{"compound": "MnCr2O4", "space_group": "Fd-3m", "method": "r2SCAN+U", "calculated least direct gap [eV]": 2.93, "measured": "band gap 2.5 eV (single crystal, 10 K, optical conductivity onset from reflectivity)"}
{"compound": "Magnéli phase V5O9", "space_group": "P-1", "method": "r2SCAN+U", "net magnetic moment [μB per atom]": 0.50}
{"compound": "BaMn2Ru4O11", "space_group": "P63mc", "method": "r2SCAN meta-GGA", "formation energy [eV per atom]": -1.64}
{"compound": "orthorhombic TmMn₄Si₂", "space_group": "Cmmm", "system": "(130) face", "method": "r2SCAN meta-GGA", "work function [eV]": 4.04}
{"compound": "laitakarite (Bi₄Se₃)", "space_group": "R3̄m", "method": "r2SCAN+rVV10", "density [g/cm³]": 8.28, "energy above competing phases [meV/atom]": 5, "cohesive energy [eV/atom]": 2.90, "states at Fermi level [per eV per atom]": 0.05}
{"compound": "orthorhombic chromium arsenate", "space_group": "Pnma", "method": "r2SCAN+U", "formation energy [eV per atom]": -1.82, "measured": "CrAsO4 (phase not stated): formation enthalpy -1062.1 kJ/mol (298.15 K)"}
{"compound": "Fe4Ni", "space_group": "I4/m", "method": "r2SCAN meta-GGA", "net magnetic moment [μB per atom]": 2.39, "measured": "Fe0.8Ni0.2 (alloy): saturation moment per atom 2.22 μB"}
{"compound": "orthorhombic Ti₃IrN", "space_group": "Cmcm", "method": "DFT (PBEsol)", "shear modulus [GPa]": 109, "Young's modulus [GPa]": 280}